Al2NCl, sheet | GGA-PBE | mean distance to the nearest neighbour 1.948 Å | height between the outermost atoms 5.769 Å | lattice constant a 3.203 Å | lattice constant b 9.432 Å | mean distance from the Al site to its first shell of neighbours 1.828 Å
monoclinic Zn3As2O8 (space group C2/c) | MACE-MPA-0 (machine-learned potential) (remark: without LO-TO splitting) | highest zone-center phonon 873 cm-1
BaNi2AsP (space group I4mm) | MACE-MPA-0 (machine-learned potential) | bulk modulus 72 GPa
tetragonal Na2CsScF6 (space group I4/m) | DFT-LDA (remark: doubtful) | hole mass (harmonic mean over directions) 2.758 m_e
anatase-type ZrO2 | r2SCAN meta-GGA | energy relative to the fluorite structure -7.46 meV/atom
TaCo2 (space group Fd-3m) | GGA-PBEsol | density of states within about 0.2 eV of the Fermi level 1.399 states/eV per atom | spin polarisation near the Fermi level -16.43 % | largest spin moment on one atom 0.305 μB
orthorhombic HfNb2VO8 (space group Cmmm) | GGA-PBE | magnetic moment 0.23 μB/atom
low cristobalite (SiO2), -1% strain applied along the [110] axis | HSE06@PBE | theoretical smallest direct gap 7.347 eV [experiment: unstrained SiO2 (P42/mnm): optical gap 8.75 eV (single crystal, 290 K, optical absorption threshold)]
matlockite (PbFCl) (space group P4/nmm), +1.5% biaxial strain in the (001) plane | GGA-PBE | lattice constant a 4.205 Å | lattice constant c 7.218 Å | density 6.807 g/cm³ | mean distance to the nearest neighbour 2.768 Å | shortest distance from F to its first shell of neighbours 2.575 Å | longest distance from F to its first shell of neighbours 2.575 Å [experiment: unstrained PbFCl (matlockite, P4/nmm): a = 4.106, c = 7.23 Å, density 7.05 g/cm³]
tetragonal TiMo3Co8 (space group P-4m2) | GGA-PBEsol | volume 11.7 Å³/atom
orthorhombic FeCo3 (space group Pmm2), -1% isotropic strain within the (001) plane | GGA-PBEsol | longest distance from Co to its first shell of neighbours 2.492 Å | strain normal to the (001) plane 0.912 %
orthorhombic TiMo2ReS8 (space group Imm2), -0.5% strain applied along the [100] axis | vdW-DF-C09 | theoretical band gap 0.00 eV
hexagonal Ru2CoNi (space group P-6m2) | SevenNet-0 (machine-learned potential) | formation energy 0.14 eV/atom
tetragonal ordered K0.5NaLi0.5O (space group I4mm) | MACE-MPA-0 (machine-learned potential) | lowest optical phonon at the zone centre (negative if imaginary) 41.26 cm⁻¹
HfSiCSn (space group Pmm2) | rev-vdW-DF2 | density of states within about 0.2 eV of the Fermi level 0.688 states/eV per atom
monoclinic SrZrZn4Sb4 (space group P2/m), +3% isotropic strain within the (001) plane | GGA-PBEsol | longest distance from Sb to its first shell of neighbours 3.170 Å
trigonal MnFe2Ni (space group P3m1) | GGA-PBEsol (remark: doubtful) | magnetic moment 0.51 μB/atom
orthorhombic Ta2Se5 (space group Cmmm) | GGA-PBE | lattice constant a 5.165 Å | lattice constant b 15.59 Å | lattice constant c 5.007 Å | density 6.233 g/cm³ | mean distance to the nearest neighbour 2.517 Å | shortest distance from Ta to another atom 2.479 Å
monoclinic Ta3VC4 (space group P2_1/m), -2% isotropic strain within the (001) plane | GGA-PBEsol | longest distance from C to its first shell of neighbours 2.220 Å | strain normal to the (001) plane 1.444 %
rhombohedral ordered Ga0.5Al0.5N (space group R3m) | GGA-PBEsol | shear modulus (Hill average) 111.7 GPa | Young's modulus (Hill average) 281.4 GPa | elastic constant C11 383.0 GPa | elastic constant C12 119.8 GPa | elastic constant C13 84.62 GPa
monoclinic ordered Mg0.125Zn0.875O (space group Pm), -0.8% isotropic strain within the (010) plane | rigid-ion Morse (force field) | energy relative to the unstrained cell 0.670 meV/atom | mean in-plane stress, positive in tension -1.106 GPa
wurtzite CdSe | PBEsol+D3 | elastic constant C33 85.50 GPa | elastic constant C44 12.28 GPa | Poisson's ratio (Hill average) 0.389 | longitudinal speed of sound in a polycrystal 3.622 km/s | transverse speed of sound in a polycrystal 1.544 km/s | elastic Debye temperature 173.0 K [experiment: C33 83.6 GPa (hexagonal, single crystal, constant electric field), C44 13.4 GPa (hexagonal, single crystal, 298 K), Poisson's ratio 0.37, longitudinal speed of sound 3.63 km/s, transverse speed of sound 1.622 km/s (polycrystal, 295 K, ultrasonic pulse-echo), Debye temperature 181 K]
trigonal Cd6Te5Se (space group P31m), +1.6% isotropic strain within the (0001) plane | PBE+D3 | hole mass (harmonic mean over directions) 0.139 m_e
rhombohedral HfZr2Ta2N5 (space group R-3m) | PET-MAD-S 1.6 (machine-learned potential) | formation energy -1.58 eV/atom
monoclinic MnPb3Se2Te2 (space group Pm) | SevenNet-0 (machine-learned potential) (remark: not the ground state) | formation energy -0.39 eV/atom
Sc2InN3 (space group P-3m1), -1% biaxial strain in the (10-10) plane | r2SCAN+D3(BJ) | hole mass (harmonic mean over directions) 0.430 m_e
Zn2As2O7 (space group C2/m), -1% biaxial strain in the (010) plane | r2SCAN meta-GGA | electron effective mass 0.31 m_e
Ni2SeO (space group P4/mmm) | GGA-PBE | magnetic moment 0.27 μB/atom
monoclinic ordered AlTa0.5Nb0.5O4 (space group Cm), -2% isotropic strain within the (001) plane | PET-MAD-S 1.6+D3(BJ) (machine-learned potential) | energy relative to the unstrained cell 9.181 meV/atom | mean in-plane stress, positive in tension -6.152 GPa
β-Ge3N4 | r2SCAN meta-GGA (remark: doubtful) | hole mass (harmonic mean over directions) 6.401 m_e
orthorhombic TaVNbCN2 (space group Amm2), +3% isotropic strain within the (010) plane | PET-OMat-S (machine-learned potential) | energy relative to the unstrained cell 31.40 meV/atom | mean in-plane stress, positive in tension 14.56 GPa
chalcopyrite AgInSe2 | PBE+D4 (remark: without LO-TO splitting) | highest zone-center phonon 206 cm-1 [experiment: highest zone-centre phonon 219 cm⁻¹ (single crystal, polarised far-infrared reflectivity at room temperature)]